DFT results

Crystal & Space group & System & lab value & Theory & Remark & Result \\
\hline
FeCoB2 & Amm2 & +1% biaxial strain in the (100) plane & - & DFT-PBEsol & - & maximum first-shell Co–neighbour separation r$_{max}$ 2.123 Å; relative change in the (100) interplanar spacing -1.103 % \\
GaAlBi$_{2}$ intermetallic & Pmm2, No. 25 & biaxial ε$_{∥}$ = +1.5%, (001) plane & - & DFT (r2SCAN) & - & lattice parameter along the a axis 4.577 Å; b-axis lattice constant 4.577 Å; lattice constant c 18.70 Å; ρ 6.545 g/cm^3; average nearest-neighbor distance 2.768 Å; shortest Ga nearest-neighbour distance 2.766 Å \\
YbNi2Ge2 & I4/mmm & +3% uniaxial strain along [001], other dimensions held & - & DFT (r2SCAN) & - & density of states within about 0.2 eV of the Fermi energy 0.610 states/eV per atom; E(ε) − E(0) 6.886 meV per atom; uniaxial tensile stress (negative in compression) 4.542 GPa \\
W & - & - & volume 15.85 Å³/atom (diffraction) & vdW-DF2 & - & V/N 17.1 Å³/atom \\
IrCo$_{5}$ intermetallic & P$\bar{6}$2m, No. 189 & - & - & optB88-vdW+SOC & - & density of states within about 0.2 eV of the Fermi energy 1.310 states/eV per atom; largest single-site spin moment (m$_{max}$) 1.575 μB; max. abs. orbital moment on a single atom 0.092 μB \\
CsKPdSi$_{2}$ (cesium potassium palladium silicide) & P3m1, No. 156 & with the lattice vectors of CsRbPdSi$_{2}$ & - & LMBJ & - & electron effective mass 0.40 m0 \\
Nb$_{2}$MoVS$_{8}$ (niobium molybdenum vanadium sulfide) & Pmm2, No. 25 & - & - & r²SCAN+D3(BJ)-ATM & - & net spin moment 0.19 Bohr magnetons per atom \\
TiGeO4 & I-4 & on the lattice of SiGeO4 & - & hybrid DFT (HSE06) & - & calculated minimum vertical band gap 6.345 eV; median optical transition energy 10.09 eV \\
C$_{3}$GeSi$_{8}$ & P3m1, No. 156 & - & - & PET-OMAD-S (machine-learned potential) & without LO-TO splitting & highest-frequency Γ mode without LO–TO splitting 730 cm⁻¹ \\
CsInTe$_{2}$ (cesium indium telluride) & Ama2, No. 40 & - & - & TPSS & - & hole effective mass (harmonic mean over directions) 0.630 m0 \\
Rb$_{2}$Sb$_{2}$Se$_{3}$Te & P1, No. 1 & - & - & MACE-MPA-0 (machine-learned potential) & - & lowest optical-branch frequency at the BZ center (negative for an imaginary mode) 23.70 cm⁻¹ \\
Mn2Co4AlGe & P4/mmm & -1.5% uniaxial strain along [001] & - & PET-OMat-S (machine-learned potential) & - & V/N 11.6 Å³/atom \\
ScInGa2Se6 & Imm2 & - & - & DFT-PBEsol & - & V/N 24.6 Å³/atom \\
BrCdCl$_{2}$Rb & P4/mmm, No. 123 & uniaxial strain ∥ [001]: +2%, transverse dimensions constant & - & DFT-PBEsol & - & electron effective mass 0.21 m0 \\
MgPtSi (magnesium platinum silicide) & Pnma, No. 62 & - & - & MACE-MPA-0 (machine-learned potential) & without LO-TO splitting & highest-frequency Γ mode without LO–TO splitting 346 cm⁻¹ \\
Mg$_{5}$FeS$_{6}$ (magnesium iron sulfide) & C2/m, No. 12 & - & - & optB88-vdW & - & density of states within about 0.4 eV of the Fermi energy 0.341 states/eV per atom; spin polarization near E$_{F}$ -98.61 %; largest single-site spin moment (m$_{max}$) 3.354 μB \\
GeSi$_{5}$ & P2/c, No. 13 & biaxial ε$_{∥}$ = +2%, (001) plane & - & hybrid DFT (HSE06) & - & V/N 21.0 Å³/atom \\
LiVSe$_{2}$ (lithium vanadium selenide) & R3m, No. 160 & biaxial ε$_{∥}$ = +0.75%, (0001) plane & - & mBJ & - & hole effective mass (harmonic mean over directions) 1.429 m0 \\
Pt$_{7}$Ni$_{4}$ intermetallic & P$\bar{1}$, No. 2 & biaxial ε$_{∥}$ = -1%, (010) plane & - & DFT-PBEsol & - & V/N 13.4 Å³/atom \\
Sc2YS & R-3m & - & - & DFT-PBEsol & - & bulk modulus B$_{0}$ 61 GPa \\
CdGeI4 & C2/m & at 2 GPa & - & r²SCAN+rVV10 & - & calculated minimum vertical band gap 2.268 eV \\
MgHg$_{3}$S$_{4}$ (magnesium mercury sulfide) & R3m, No. 160 & biaxial ε$_{∥}$ = +0.8%, (0001) plane & - & hybrid DFT (HSE06) & - & calculated minimum vertical band gap 0.928 eV; E(ε) − E(0) 1.033 meV per atom; mean biaxial stress (tension positive) 0.823 GPa \\
Cd$_{3}$Hg$_{2}$SSe$_{4}$ & R3m, No. 160 & - & - & DFT (r2SCAN) & - & heat of formation -0.55 eV atom⁻¹ \\
Pb$_{6}$STe$_{5}$ & C2/m, No. 12 & biaxial ε$_{∥}$ = +1%, (010) plane & - & DFT-PBEsol & doubtful & hole effective mass (harmonic mean over directions) 0.145 m0 \\